Calculated properties

Heusler Mn2VAl (#225) / revPBE+D3 / formation energy: -0.35 eV atom⁻¹
copper / HSEsol / shear modulus of a randomly oriented polycrystal: 54.2 GPa / polycrystalline elastic modulus E: 145 GPa / orientation-averaged Poisson's ratio: 0.337 / C11: 182 GPa / C12: 131 GPa / C13: 131 GPa [experimental value: shear modulus = 48.3 GPa (293 K, 99.9% purity), Young's modulus = 130 GPa (soft), Poisson's ratio = 0.36 (>99.95% purity), C11 = 168.4 GPa (single crystal, 300 K, adiabatic), C12 = 120.9 GPa (fcc, 300 K, electromagnetic acoustic resonance)]